Formula; Space group; System; Method; Remark; Result; measured
H-Si(110) surface with each top Si atom singly terminated; -; etch step (*Si)(*SiH)2SiF + HF(g) → (*Si)(*SiH)SiF2 + *SiH2 (HF breaking the Si-Si chain bond), simulation box with 1.25 nm² in-plane area; r2SCAN+rVV10; this method missed its lab check on barriers; "forward barrier from the adsorbed state 1.81 eV; transition-state energy relative to the separated reactants 1.51 eV; reverse barrier 1.93 eV"; -
amorphous InGaZnO4 cooled from the melt at 270 K/ps; -; "O atom (bonded to 2 In and 2 Zn; 3.20 Å from the defect) at interstitial H (charge +1; as a hydroxyl; nearest metals Ga at 2.4 Å, In at 2.6 Å, In at 2.8 Å, Zn at 2.9 Å and Ga at 3.1 Å)"; DFT-r2SCAN; "such values missed their lab check; a learned potential made the glass"; "¹⁷O quadrupolar coupling constant C_Q -2.34 MHz; asymmetry parameter of the nuclear quadrupole interaction 0.62"; -
CH3CH2CHC(ads) → CH3CHCHC(ads) + H(ads) on the W(110) surface; -; -; rev-vdW-DF2; this method missed its lab check; transition-state energy relative to the adsorbed reactant 0.32 eV; -
reaction cyclo[C(CH2CH3)CH2CH2CHCH]* → EtCpH* + H* on Ni-terminated δ-Ni2Si(100) (axes b < a < c); -; EtCpH: 1-ethylcyclopentadiene; RPBE//rev-vdW-DF2; not checked against measurements; ΔE_rxn (species adsorbed separately) -0.18 eV; -
isolated Ne⁰–Cd⁰ atom pair; -; lowest state found, E(AB) − E(A) − E(B); scalar-relativistic CCSD(T); not checked against measurements; "interatomic potential energy U(r) at r = 0.5 Å 955.9 eV; interatomic potential energy U(r) at r = 0.6 Å 538.5 eV; interatomic potential energy U(r) at r = 0.7 Å 321.8 eV; interatomic potential energy U(r) at r = 0.8 Å 201.3 eV; interatomic potential energy U(r) at r = 0.9 Å 130.7 eV; interatomic potential energy U(r) at r = 1 Å 86.59 eV"; -
3C-SiC; -; N in an interstitial position (N_i), 3C polytype, charge 0, spin 1/2, about C2v symmetry, nucleus: Si with 4 C at 1.88 to 1.89 Å, 3.1 Å from the atom with the most spin, mean of 2 alike; PBEsol on HSE06 geometries; -; atomic spin population (Voronoi partitioning) 0.001 electrons; -
Si2 W1; I4/mmm, no. 139; B randomly substituted for Si, mean over directions with stationary atoms, defect-to-lattice-site ratio 3.2:100, or 5% of the silicon positions; LDA + Kubo-Greenwood on PBEsol geometries; "not checked against measurements; the extrapolation to zero broadening is over 20% unsure; the host has few or slow carriers, so it may be off severalfold"; "residual resistivity ρ0 8.6 μΩ-cm; specific residual resistivity of the defects ρ0/c 2.7 μΩ cm per % of sites"; -
gaseous In(C5Me5)Me2; -; name: dimethyl(pentamethylcyclopentadienyl)indium; PBE0-D3(BJ)//ωB97X-D3(BJ); not checked against measurements; "IP_vert 6.89 eV; adiabatic ionization potential 6.42 eV; adiabatic electron affinity (anion optimises to a rearranged structure) 0.51 eV; vertical detachment energy (VDE) of the structurally rearranged anion 1.33 eV"; -
β-Si3N4(0001) with 6.0 F and 6.0 NH per nm²; -; "band of the antisymmetric Si-N stretch of NH bonded to two Si (mixed with the bend of NH bonded to two Si; motion of the slab's own bonds; 9 modes per cell), computational cell 1.5 nm² in area"; DFT-PBEsol; "not checked against measurements; rough, from few k-points"; absolute IR intensity A per cell (E ∥ surface, both directions summed) 3000 km/mol; -
transition state for gas-phase ligand exchange between MoO2I2 and SiH2Cl2 to give MoO2ClI and SiH2ClI; -; on the singlet potential energy surface; ωB97X-D3(BJ); -; "modulus of the imaginary frequency ω‡ 124 cm^-1; sum of Hirshfeld charges on the atoms of the first reactant 0.06 e"; -
NH2-terminated α-cristobalite SiO2(101) (4.9 NH2/nm²); -; band of the symmetric N-H stretch of hydrogen-bonded NH2 bonded to Si (one mode per cell) at the reacting site after the step N-H* + Hf(NEtMe)4 → N-Hf(NEtMe)3* + HNEtMe, computational cell 1.6 nm² in area; DFT-PBEsol; "not checked against measurements; one of several forms of this termination; the product may have lower forms; rough, from few k-points"; absolute IR intensity A per cell (E ∥ surface, both directions summed) 210 km/mol; -
AlCl3F adsorbate on Al3Ta(110), Al-terminated; -; -; rev-vdW-DF2; this method missed its lab check; formation energy relative to Al(s), HCl(g), HF(g) and H2(g) -7.16 eV; -
gas-phase ion-pair formation e⁻ + InMe2(hfac) → InMe(hfac)⁺ + CH3⁻ + e⁻; -; hfac: hexafluoroacetylacetonato; PBE0-D3(BJ)//ωB97X-D3(BJ); not checked against measurements; thermodynamic threshold energy at 0 K 9.47 eV; -
gas-phase DEA reaction NFBr2 + e⁻ → NFBr + Br⁻; -; -; ωB97M-V//ωB97X-D3(BJ); not checked against measurements; thermodynamic threshold energy at 0 K -2.16 eV; -
3-layer-thick WSe2 film with an AbA–CaC–AcA stacking pattern; -; site letters run upward through the stack, cations lowercase and anions uppercase; r2SCAN+rVV10; -; "van der Waals gap between the facing atomic planes of layers 1 and 2 from the bottom 3.280 Å; van der Waals gap between the facing atomic planes of layers 2 and 3 from the bottom 3.265 Å"; -
gaseous CH3C(CH2)OH; -; 10 Pa in 100 Pa N2; unimolecular rate theory on ωB97M(2)//PBE0-D3(BJ); "the same calculation in ωB97M-V missed its lab check on main-group rates; faster routes may be missing"; "log10(k_max / s⁻¹) for total one-step unimolecular decomposition at 100 °C, with k_max an upper bound -32.2; log10(k_max / s⁻¹) for total one-step unimolecular decomposition at 200 °C, with k_max an upper bound -21.9; log10(k_max / s⁻¹) for total one-step unimolecular decomposition at 300 °C, with k_max an upper bound -15.1; log10(k_max / s⁻¹) for total one-step unimolecular decomposition at 400 °C, with k_max an upper bound -10.3; temperature at which the upper bound on the total single-step unimolecular decomposition rate constant reaches 0.01 s⁻¹ 695 °C"; -
chlorine interstitial (Cl_i) in a-In-Ga-Zn-O with In:Ga:Zn = 1:1:4; -; site where it relaxes to chloride at q = -1, with Cl–Zn bonds of 2.38 and 2.83 Å, Fermi level at the CBM, referenced to ½Cl2; DD-PBE0; "a learned potential made the glass; not checked against measurements; one site in one model"; E_form, charge state -1 -1.90 eV; -
monoclinic HfO2; -; As on the O site (As_O), on O bonded to 3 Hf at 2.08 Å on average, magnetization 0 μB per cell at charge +3 and 1 μB per cell at charge +2, not the lowest-energy form at charge +3; DD-r2SCAN; "it has rearranged away from the named sites; one charge is never the lowest (negative U); such values missed their lab check"; "vertical PL energy, conduction band electron captured by the defect at q = +3 1.70 eV; vertical excitation energy from the defect level to the CBM, initial charge state +2 5.12 eV"; -
hydrogenated amorphous SiCN with 39 atomic percent hydrogen (simulated as Si36N22C28H54); -; reaction Si-N + NH3 → Si-NH2 + H-N of one molecule with one Si-N bond, N bound to 3 Si is displaced from Si with 2 N and 2 C ligands, at a single representative 1.72 Å bond forming Si–N–Si angles of 113° and 121°; r2SCAN+rVV10; "barely checked against measurements; the glass is a bond-switching model; probably about 0.2 eV too low, to judge by coupled cluster on molecules; the attacked bond doesn't fully break; a higher saddle may lie on the way"; "reaction barrier measured from the free molecule and the empty glass 2.15 eV; reaction barrier measured from the molecule's most stable state beside the bond 2.57 eV"; -
Ru(OH) adsorbed on the Ru (10-15) facet; -; -; r2SCAN+rVV10//rev-vdW-DF2; the same calculation in rev-vdW-DF2 missed its lab check; formation energy referenced to solid Ru and gas-phase H2O and H2 -0.69 eV; -
gaseous AlHCl; -; name: chlorohydridoaluminium; ωB97X-D3(BJ); -; "internuclear separation R(Al–H) 1.598 Å; internuclear separation R(Al–Cl) 2.110 Å; angle subtended at Al by Cl and H 116 degrees"; -
ZnO (P63mc) with I on 2.78% of the O sites (1.2×10²¹ cm⁻³); -; periodic array of neutral dopants, at the undoped r2SCAN lattice; DFT-r2SCAN; the same calculation in HSE06 missed its lab check; SOC-induced change in the optical effective mass (undoped host, rigid-band approximation, same electron concentration) 0.0 %; -
oxygen interstitial (O_i) in a-In-Ga-Zn-O with In:Ga:Zn = 1:4:1; -; at a site where it rests at charge 0 as a peroxide ion, with O bonded to Ga at 2.06 Å, In at 2.26 Å, Zn at 2.29 Å, and O bonded to Ga at 1.97 Å, In at 2.17 Å; DFT-HSE06; "a learned potential made the glass; not checked against measurements, and a related check on crystals missed; the RPA puts such levels lower in energy; one site in one model"; Ec − ε(0/2-) 1.13 eV; -
Ir on Pt's site in free-standing monolayer 1T-PtS2; -; -; r2SCAN+rVV10; -; q at EF = E_VBM + Eg/2 -1 e; -
pseudomorphic Os film on Rh(111); -; 3 ML; r2SCAN+rVV10; the slab's magnetism may be an artefact; "work function, φ 5.47 eV; shortest distance between the first layer and substrate Rh atoms 2.69 Å; Bader charge per atom in the first layer 0.02 e; layer-resolved Hirshfeld spin moment per atom of the top layer, absolute value 0.00 μB; εd − EF (top layer) -1.79 eV"; -
the gas-phase ligand exchange WOF4 + BH3 → WH(O)F3 + BH2F; -; -; PW6B95-D3(BJ)//ωB97X-D3(BJ); not checked against measurements; singlet TS enthalpy at 298 K with respect to the isolated reactants (step 2 of 2) -35.0 kJ/mol; -
Heusler Ni2CuSn; -; -; DFT-r2SCAN; the lattice has imaginary phonons at 295 K in one or more functionals; cell parameter a 5.915 Å; a = 5.932 Å (diffraction)
isolated Ge⁰–Zr⁰ atom pair; -; for the lowest-energy unrestricted determinant found; scalar-relativistic MP2; unlike r2SCAN's; "net number of unpaired electrons at 1.5 Å 0.00; net number of unpaired electrons at 1.6 Å 0.00; net number of unpaired electrons at 2.2 Å 2"; -
Al1 Sb1; F-43m, no. 216; Ta on the Al site (Ta_Al), under the most favourable growth conditions for the dopant, Δμ_Ta = -0.37 eV and Δμ_Al = -0.36 eV relative to the elemental phases; r2SCAN+rVV10 with HSE06 band edges; not checked against measurements; "formation energy E_f of the defect with charge +2 for a Fermi level at the top of the valence band 2.41 eV; formation energy E_f of the defect with charge +1 for a Fermi level at the top of the valence band 2.50 eV; formation energy E_f of the defect with charge 0 for a Fermi level at the top of the valence band 2.95 eV; formation energy E_f of the defect with charge -1 for a Fermi level at the top of the valence band 4.60 eV; formation energy E_f of the defect with charge -2 for a Fermi level at the top of the valence band 6.31 eV; formation energy for EF in the middle of the band gap 2.95 eV"; -
Ni1 Sn3 Sr1; I4mm, no. 107; -; DFT-r2SCAN; -; "cell parameter a 4.747 Å; c 10.900 Å"; a = 4.717 Å (X-ray powder diffraction)
protonolysis reaction Ga(CH3)3(g) + N2H4(g) → Ga(NH2NH)(CH3)2(g) + CH4(g); -; -; PW6B95-D3(BJ)//ωB97X-D3(BJ); -; reaction enthalpy ΔHr (298 K) -67.6 kJ/mol; -
amorphous WO3 with an OH density of 4.1 nm⁻², as a model of native W oxide; -; reaction O-H* + MoOF4 → O-MoOF3* + HF, 1.46 nm² of surface per supercell; r2SCAN+rVV10; one patch of a glass that a learned potential made; product-state length of the newly formed Mo–O bond 1.86 Å; -